TASK predicts that a neutral Se-on-Te antisite (site 4 of 5) in orthorhombic Sb4SeTe5 (Imm2) (30-atom cell) (remark: doubtful: the cells may differ in a second way, such as a distortion that only some of them made, so their differences needn't come from the stated change) has a density of electronic states g(E) within roughly 0.4 eV on either side of the Fermi level of 0.455 states/eV per atom.
As measured, TiC (Fm-3m) has a volume of 10.13 Å³/atom (diffraction). MACE-MPA-0 (machine-learned potential) predicts that rock salt titanium carbide has an average volume per atom of 10.2 Å^3/atom.
DFT (r2SCAN) gives a tetragonal La5RuTe4(001) slab (I4/m) (12.8 Å film) a density of electronic states g(E) within roughly 0.2 eV on either side of the Fermi level of 0.598 states/eV per atom.
DFT (r2SCAN) predicts that Ti4AlCNO (Imm2) has a mean bond length at the N site for 6-fold coordination of 2.077 Å.